As measured, unstrained PtTi (Pm-3m) has a volume of 16.26 Å³/atom (diffraction).
Q: What does PBEsol give for B19 PtTi (No. 51) (+1% biaxial strain in the (001) plane)?
A: The volume is 15.3 Å³ per atom.

Task: estimate the PBEsol result for CuSnZr (No. 186) (+1% biaxial strain in the (0001) plane).
Answer: volume 18.5 Å³ per atom

Q: What does HSE06 give for AgCoScZn (No. 44)?
A: The volume is 16.4 Å³ per atom.

Task: estimate the PBEsol result for BCa2Co2Si (No. 71) (-1% biaxial strain in the (100) plane).
Answer: volume 17.2 Å³ per atom